(010) PdNiGe2 surface (space group P21/m), slab thickness = 7.0 Å | vdW-DF | work function 4.37 eV
MoReS4 (space group Pm), two-dimensional crystal, 1 monolayer | PET-OMAD-S (machine-learned potential) (remark: doubtful: it includes the strain energy of another functional's geometry) | formation energy -0.68 eV per atom
Mo (molybdenum), thin film exposing the (110) face, approximately 9 Å thick, with W on the outermost Mo sites | PBE | density of states within about 0.2 eV of the Fermi level 0.750 states/eV per atom
SrCuSb (space group P63/mmc), point defect Ge_Sb, site fraction 1/8 | RPBE | density of states within about 0.4 eV of the Fermi level 0.141 states/eV per atom
Hf2GeSiO8 (space group I-4) | PBE | bulk modulus 220 GPa
SnGeSb4Te8 (space group C2/m) | rVV10 | lattice constant a 7.620 Å | lattice constant b 4.399 Å | lattice constant c 27.94 Å
TaWMo3P5 (space group P3m1) | PET-OMat-S (machine-learned potential) | formation energy -0.66 eV per atom
(11-20) BeGeAs2 surface (space group P3m1), slab thickness = 9.5 Å | rSCAN (remark: doubtful: it includes the strain energy of another functional's geometry) | surface energy 0.71 J/m²
CdAs (space group Pbca) | PBE+D3(BJ) (remark: doubtful: it includes the strain energy of another functional's geometry) | formation energy -0.03 eV per atom
Ga2PAs (space group P3m1), (11-20) surface, 5.9 Å film | PBE (remark: doubtful: it includes the strain energy of another functional's geometry) | surface energy 0.58 J/m²
Hf2TiS3Se3 (space group Cm), two-dimensional crystal, 1 monolayer | r2SCAN+D3(BJ) | electron affinity 5.44 eV
Cd5ZnS6 (space group P3m1), neutral point defect V_S (site 3 of 6), simulation box of 48 atoms | r2SCAN | mean outward shift of the defect site's first shell of neighbours -0.275 Å | largest shift of a host atom 0.471 Å
ordered Ge1.5Si1.5N4 (space group C2), neutral point defect V_N (site 3 of 4), simulation box of 28 atoms | TPSS | largest spin moment on one atom 0.212 μB
NaCl-type tin selenide | TPSS | volume 27.4 Å³ per atom [experiment: volume = 27.27 Å³/atom (diffraction)]
NiCuAl (space group F-43m) | PBE | density of states within about 0.2 eV of the Fermi level 0.503 states/eV per atom | mean Fermi velocity 6.931 10⁵ m/s
(11-20) CrHf2CN2 surface (space group P3m1), slab thickness = 9.5 Å | PBEsol | surface energy 3.05 J/m²
ZrSnTe4 (space group P-3m1), point defect Bi_Sn, site fraction 1/4 | LDA (remark: doubtful: it includes the strain energy of another functional's geometry) | substitution energy 0.37 eV
Ru (ruthenium), (0001) facet, slab thickness = 17.0 Å | PBEsol | surface energy 3.02 J/m²
Cd3HgZnTe5 (space group Cm) | PBE | calculated band gap 0.48 eV
Zr2CSi (space group Pmc21), neutral point defect H_i, 32-atom supercell, elemental reference states | SevenNet-l3i5 (machine-learned potential) | formation energy -0.08 eV
(110) ordered Ba0.5Sr0.5Si2 surface (space group C2221), slab thickness = 13.3 Å | r2SCAN (remark: doubtful: the gap is so narrow that the bands may be crossed or inverted) | calculated band gap 0.12 eV
HfO2 (hafnium oxide) (space group P42/nmc), (100) facet, slab thickness = 8.9 Å | PBE | electron affinity 1.83 eV [experiment: HfO2 (phase not stated): electron affinity = 2.5 eV]
In3GaAl2As2Sb4 (space group Cm) | PBE | formation energy -0.17 eV per atom
BaZnAsF (space group P4/nmm) | PBEsol | volume 20.7 Å³ per atom
ordered Sn0.25Si0.25Ge0.5 (space group P1), neutral point defect Ge_Si (site 1 of 3), 24-atom supercell, elemental reference states | LDA (remark: doubtful) | formation energy -0.03 eV
ScBiAl2O6 (space group R3) | PBE | mean electron effective mass 0.64 electron masses
HfZrTi2O8 (space group P1) | MACE-MPA-0+D3(BJ) (machine-learned potential) | formation energy -3.41 eV per atom
CoP (space group Pnma), (100) surface, 5.0 Å film | r2SCAN | work function 5.25 eV
rock-salt CsCl (space group Fm-3m), (001) surface, 6.9 Å film | SCAN | electron affinity 0.67 eV
SrAu5 (space group P6/mmm) | PBE | density of states within about 0.4 eV of the Fermi level 0.358 states/eV per atom
InGa2AlP3As (space group Cm) | LDA | formation energy -0.36 eV per atom
KNaInAl (space group I-4m2) | r2SCAN+rVV10 (remark: doubtful: it includes the strain energy of another functional's geometry) | energy of mixing from Na2InAl and K2InAl in the F-43m structure 30.89 meV/atom